Computed values

VCO3 in R-3c, no. 167 | r²SCAN | V/N 9.7 Å^3/atom
Pd6SnBi2 in I4mm, no. 107 | r²SCAN | V/N 19.3 Å^3/atom
Cs3NiO3 in Amm2, no. 38 | r²SCAN | V/N 24.9 Å^3/atom
NdCuSi in P-6m2, no. 187 | r²SCAN | V/N 20.4 Å^3/atom [experimental value: NdCuSi (P63/mmc): volume 20.01 Å³/atom (diffraction)]
double perovskite Ba2CoMoO6 | r²SCAN | V/N 13.2 Å^3/atom [experimental value: volume 13.22 Å³/atom (diffraction)]
Sm5MgBi3 in P63/mcm | GGA-PBEsol | V/N 27.9 Å^3/atom
CsFeO2 in Ima2 | r2SCANh | V/N 18.4 Å^3/atom
HgAl2Te4 in I-4 | HSEsol | V/N 31.6 Å^3/atom
LaMn2CAs in Cmcm | r²SCAN | V/N 17.1 Å^3/atom
lanthanum lutetium oxide in R-3, no. 148 | r2SCANh | V/N 15.5 Å^3/atom
CaBe2P2 in P-3m1, no. 164 | r²SCAN | V/N 16.0 Å^3/atom
lithium metathioborate in I-42d, no. 122 | r²SCAN | V/N 14.8 Å^3/atom
Rb4ZnO3 in C2/c, no. 15 | GGA-PBE | V/N 24.1 Å^3/atom
Pb2HfO4 in P21/c, no. 14 | GGA-PBE | V/N 19.5 Å^3/atom
MgZnTe2 in Pmc21, no. 26 | HSEsol | V/N 30.5 Å^3/atom
CaO·H2O in Pnma, no. 62 | GGA-PBE | V/N 9.4 Å^3/atom [experimental value: CaH2O2 (P-3m1): volume 10.96 Å³/atom (298 K, diffraction)]